Simulation summary

HSE06+BSE gives CuAu-ordered GaAlN2 (P-4m2) a BSE refractive index at 589 nm of 2.349. HSE06+BSE gives pyrochlore Lu2Ti2O7 (Fd-3m, No. 227) (-0.5% biaxial strain in the (001) plane) a BSE refractive index at 589 nm of 2.428. HSE06+BSE gives CdBeSSe (Pmn21, No. 31) (+2.4% biaxial strain in the (001) plane) a BSE refractive index at 589 nm of 2.702. HSE06+BSE gives AlB3N4 (P-4m2, No. 115) (+2.4% biaxial strain in the (001) plane) a BSE refractive index at 589 nm of 2.168. HSE06+BSE predicts that GaAsO4 (I41/amd, No. 141) has a BSE refractive index at 589 nm of 2.010. Experiment gives unstrained AlN (P63mc) a refractive index of 2.15 (at 413.3 nm). HSE06+BSE predicts that AlN (R3m, No. 160) (-1.6% uniaxial strain along [0001]) has a BSE refractive index at 589 nm of 2.165. HSE06+BSE predicts that Mg3ZnO4 (C2/m) has a BSE refractive index at 589 nm of 1.927. HSE06+BSE gives LiZnPSe4 (I-4) (on the lattice of LiZnPS4) a BSE refractive index at 589 nm of 2.847. When BAs (F-43m) is measured, the refractive index is 3.04 (zincblende, at 908 nm). HSE06+BSE predicts that cubic BAs (F-43m, No. 216) has a BSE refractive index at 589 nm of 3.353. HSE06+BSE predicts that Mg2SSe (I-42d, No. 122) (-3% biaxial strain in the (001) plane) has a BSE refractive index at 589 nm of 2.327. G0W0+BSE predicts that Sr2BiSbO6 (R-3, No. 148) has a BSE refractive index at 589 nm of 2.223. When Ge2N2O (phase not stated) is measured, the refractive index is 1.8 (film, GeO2 layer nitrided by long ammonia anneal). HSE06+BSE predicts that Ge2N2O (Cmc21, No. 36) has a BSE refractive index at 589 nm of 2.026. G0W0+BSE predicts that Ba2H3Br (P-3m1, No. 164) has a BSE refractive index at 589 nm of 2.172. HSE06+BSE predicts that BeZnTe2 (P3m1, No. 156) (-0.75% biaxial strain in the (0001) plane) has a BSE refractive index at 589 nm of 3.116. HSE06+BSE predicts that Mg3SSe2 (Immm, No. 71) (at 5 GPa) has a BSE refractive index at 589 nm of 2.647. HSE06+BSE gives Be2Zn2Se3S (Cm) a BSE refractive index at 589 nm of 2.694. HSE06+BSE predicts that YTlSe2 (P63/mmc, No. 194) (-1% biaxial strain in the (0001) plane) has a BSE refractive index at 589 nm of 3.264. HSE06+BSE gives BeCdZn2S4 (R3m, No. 160) a BSE refractive index at 589 nm of 2.533. HSE06+BSE gives KRb2TeF (P4/mmm, No. 123) a BSE refractive index at 589 nm of 2.283. In experiments on CaO (Fm-3m), the refractive index is 1.83 (at 589.3 nm, 293 K). HSE06+BSE predicts that CaO (Pm-3m, No. 221) has a BSE refractive index at 589 nm of 2.208. HSE06+BSE predicts that Ga4AlBN6 (R3, No. 146) (at 2 GPa) has a BSE refractive index at 589 nm of 2.386. HSE06+BSE gives Mg3CdSe4 (P-43m, No. 215) a BSE refractive index at 589 nm of 2.559. Measurements on GaAl2N3 (alloy, P63mc) find a refractive index of 2.176 (film, in the basal plane, prism coupling at 632.8 nm). HSE06+BSE gives GaAl2N3 (P63mc) (+1% biaxial strain in the (0001) plane) a BSE refractive index at 589 nm of 2.279.